Computed values

MgNi2O4 (space group Cccm); r2SCAN+U; theoretical minimum direct band gap: 1.59 eV
CaNb2Ga4 (space group No. 139); DFT-r2SCAN; magnetization M: 0.00 Bohr magnetons per atom
Mg4TiO5 (110) surface (space group No. 139); DFT-r2SCAN; electron work function: 2.09 eV
CsLu2CuTeSe3 (space group No. 63); DFT-HSE06; theoretical bandgap: 1.95 eV
TiMo2 (space group No. 65); DFT-r2SCAN; average energy of a set of vacancies: 2.93 eV
Sc17TaMo2TcO36 (space group P1), (001) surface; DFT-r2SCAN (remark: may be polar); surface energy: 1.01 J/m2
CaRh3As2 (space group No. 12); DFT-r2SCAN; theoretical bandgap: 0.00 eV
CuSc3O6 (space group No. 206), neutral oxygen monovacancy, O-rich; DFT-r2SCAN; ΔEf: 1.77 eV
NaInSi2P4 (space group No. 82), substitutional boron on the silicon site; r2SCAN, against HSE06's band edges; donor ionization energy ΔED from the conduction band edge: 0.51 eV; acceptor charge transition level referenced to the VBM: 1.13 eV; depth of the deepest CTL from the closest band edge: 0.51 eV
Mg5InAl9Te20 (210) surface (space group No. 82); r2SCAN+rVV10; surface energy: 0.57 J/m2
TlSbO2 (space group No. 15); DFT-r2SCAN; theoretical density: 6.98 g/cm3; energy above the lowest-energy combination of other phases: 9 meV atom⁻¹; crystal binding energy relative to isolated atoms: 3.75 eV atom⁻¹
tungsten dinitride (space group No. 227); r2SCAN+rVV10; bulk modulus K: 132 GPa
HgZn(SH)SCl (001) surface (space group No. 11); r2SCAN+D3; semilocal ionisation potential IP = E_vac − EV: 7.06 eV; electron affinity Eea calculated with a semilocal XC functional: 5.13 eV
Ba2Sr2Sn3O10 (space group No. 64); r2SCAN+rVV10; enthalpy of formation: -2.62 eV atom⁻¹
Mo4PdAu (space group No. 10); DFT-r2SCAN; theoretical bandgap: 0.00 eV
Bi10Ge4O23 (space group No. 1); DFT-r2SCAN; magnetization M: 0.00 Bohr magnetons per atom
Ca2PtZn2As3 (space group No. 194); DFT-r2SCAN; enthalpy of formation: -0.92 eV atom⁻¹
CdBeS2 (space group No. 33); r2SCAN+rVV10; enthalpy of formation: -0.99 eV atom⁻¹
InAlCl4 (space group No. 14); derived from HSE06, and from the study of self-trapping (r2SCAN, with the carrier's self-interaction removed), with any spin-orbit correction; theoretical band gap (including any spin-orbit correction) minus the self-trapped hole level depth: 2.01 eV
wurtzite-kesterite Ag2ZnSiS4; DFT-HSE06; theoretical bandgap: 2.96 eV [experiment: band gap 3.28 eV (monoclinic, direct)]
LiGdOSe (space group No. 129); DFT-r2SCAN; bulk modulus K: 69 GPa
CsZr3Se6 (space group No. 162); DFT-r2SCAN; mean atomic volume: 34.0 Å³/atom
Ni5Ga3B2 (space group No. 127); DFT-r2SCAN; theoretical bandgap: 0.00 eV
calcium telluride (space group No. 194); r2SCAN+rVV10; mean atomic volume: 32.3 Å³/atom [experiment: CaTe (Fm-3m): volume 31.93 Å³/atom (diffraction)]
Ga11AlO18 (space group No. 143); DFT-r2SCAN; enthalpy of formation: -2.17 eV atom⁻¹
HfV4O12 (space group No. 4); DFT-HSE06; magnetization M: 0.00 Bohr magnetons per atom
Sc5PbB8Bi (space group No. 156), no spin; r2SCAN+rVV10; enthalpy of formation: -0.75 eV atom⁻¹
Ce2Ta2C3 (space group No. 12); DFT-r2SCAN; mean atomic volume: 14.9 Å³/atom
TlAuS2 (space group No. 74); DFT-HSE06; theoretical bandgap: 0.64 eV
boron oxide-II; DFT-r2SCAN; shear modulus: 171 GPa; Young's modulus of elasticity: 386 GPa [experiment: B2O3 (amorphous): shear modulus 6.4 GPa (solid-like (unrelaxed) modulus of the glass), Young's modulus 17 GPa]
TlIn3(BO3)4 (space group No. 167); r2SCAN+rVV10; me*: 0.50 m₀
Ir2Si (100) surface (space group No. 10); DFT-r2SCAN; surface energy: 1.84 J/m2